DFT results

| crystal | space group | method | remark | result | lab value |
|---|---|---|---|---|---|
| Hf2K2As2O | I4/mmm | r2SCAN | - | max. atomic moment 0.13 μ_B; saturation magnetic polarisation Js 0.06 T; unsigned degree of spin polarisation at EF 0.0 %; energy of the lowest non-ferromagnetic order relative to the ferromagnetic state 0.0 meV per magnetic atom | - |
| Gd3UN4 | I4/mmm | r2SCAN | the magnetic order is undecided | max. atomic moment 6.97 μ_B; saturation magnetic polarisation Js 0.00 T; unsigned degree of spin polarisation at EF 0.0 %; energy of the lowest non-ferromagnetic order relative to the ferromagnetic state -3 meV per magnetic atom | - |
| MnAsO4 | P21/c | r²SCAN+U | - | max. atomic moment 3.33 μ_B; saturation magnetic polarisation Js 0.00 T; energy of the lowest non-ferromagnetic order relative to the ferromagnetic state -2.4 meV per magnetic atom | - |
| SnMnZr | P4/nmm | r2SCAN | - | max. atomic moment 3.85 μ_B; saturation magnetic polarisation Js 0.67 T; unsigned degree of spin polarisation at EF 15 %; energy of the lowest non-ferromagnetic order relative to the ferromagnetic state 9 meV per magnetic atom | - |
| CoNa3F6 | P21/c | r²SCAN+U | the magnetic order is undecided | max. atomic moment 3.15 μ_B; saturation magnetic polarisation Js 0.00 T; energy of the lowest non-ferromagnetic order relative to the ferromagnetic state 0.0 meV per magnetic atom | - |
| Nb8Ti5Sc3 | Pm-3m | r2SCAN | - | max. atomic moment 0.81 μ_B; saturation magnetic polarisation Js 0.12 T; unsigned degree of spin polarisation at EF 8 %; energy of the lowest non-ferromagnetic order relative to the ferromagnetic state 8 meV per magnetic atom | - |
| Co2Pd2Pt6Si | P4/mmm | r2SCAN | - | max. atomic moment 2.28 μ_B; saturation magnetic polarisation Js 0.45 T; unsigned degree of spin polarisation at EF 38 %; energy of the lowest non-ferromagnetic order relative to the ferromagnetic state 5 meV per magnetic atom | - |
| Mg3Gd2Ca4 | I4/mmm | PBE | - | max. atomic moment 7.19 μ_B; saturation magnetic polarisation Js 0.00 T; unsigned degree of spin polarisation at EF 0.0 %; energy of the lowest non-ferromagnetic order relative to the ferromagnetic state -9 meV per magnetic atom | - |
| Cr2TeO5 | P21/m | r²SCAN+U | - | max. atomic moment 2.45 μ_B; saturation magnetic polarisation Js 0.00 T; energy of the lowest non-ferromagnetic order relative to the ferromagnetic state -25 meV per magnetic atom | - |
| Pt2FeMn | P4/mmm | r2SCAN | - | max. atomic moment 3.99 μ_B; saturation magnetic polarisation Js 0.75 T; unsigned degree of spin polarisation at EF 60 %; energy of the lowest non-ferromagnetic order relative to the ferromagnetic state -121 meV per magnetic atom | - |
| Li2Cr3SnO8 | R-3m | r2SCAN | the magnetic order is undecided | max. atomic moment 2.22 μ_B; saturation magnetic polarisation Js 0.00 T; unsigned degree of spin polarisation at EF 0.0 %; energy of the lowest non-ferromagnetic order relative to the ferromagnetic state -2 meV per magnetic atom | - |
| Na2Fe3F8 | R-3m | r²SCAN+U | the magnetic order is undecided | max. atomic moment 3.50 μ_B; saturation magnetic polarisation Js 0.79 T; energy of the lowest non-ferromagnetic order relative to the ferromagnetic state -0.1 meV per magnetic atom | - |
| Y-211 (CuY2BaO5) | - | r2SCAN | - | max. atomic moment 0.63 μ_B; saturation magnetic polarisation Js 0.00 T; energy of the lowest non-ferromagnetic order relative to the ferromagnetic state -9 meV per magnetic atom | ordered moment 0.55 μB (orthorhombic Pnma, for Cu, neutron diffraction) |
| Bi2MnTe4 | R-3m | r2SCAN | - | max. atomic moment 4.49 μ_B; saturation magnetic polarisation Js 0.00 T; energy of the lowest non-ferromagnetic order relative to the ferromagnetic state -1 meV per magnetic atom | ordered moment 4.04 μB (for Mn, 10 K, neutron powder diffraction) |
| V4MnN5 | Cmcm | r2SCAN | - | max. atomic moment 3.06 μ_B; energy of the lowest non-ferromagnetic order relative to the ferromagnetic state -109.2 meV per magnetic atom | - |
| Cs2RbCeI6 | I4/m | r²SCAN+U | the magnetic order is undecided | max. atomic moment 1.03 μ_B; saturation magnetic polarisation Js 0.02 T; energy of the lowest non-ferromagnetic order relative to the ferromagnetic state 0.0 meV per magnetic atom | - |